| Compound | Symmetry | Case | Method | Volume [Å³/atom] | experiment |
|---|---|---|---|---|---|
| ScPtPdIn | F-43m | - | BEEF-vdW | 18.2 | - |
| tetragonal AlGaSc2N4 | P4/mmm | 3 GPa | HSE12 | 10.1 | - |
| BaZnO2 | Cmcm | - | GGA-PBEsol | 15.2 | BaZnO2 (P3121): volume 16.84 Å³/atom (diffraction) |
| wurtz-kesterite ZnAg2SiS4 | - | -3% uniaxial deformation along [001] | r²SCAN+D3(BJ) | 20.3 | - |
| tetragonal HfSrN2 | P4/nmm | - | r²SCAN | 16.6 | - |
| orthorhombic calcium zirconium trioxide (CaZrO3) | Cmcm | - | MACE-MPA-0 (machine-learned potential) | 13.1 | CaZrO3 (Pm-3m): volume 12.99 Å³/atom (diffraction) |
| tetragonal AlPd5 | P4/mmm | - | GGA-PBEsol | 14.3 | - |
| rhombohedral PbBrI | R-3m | 2 GPa | r²SCAN+D3(BJ) | 35.6 | - |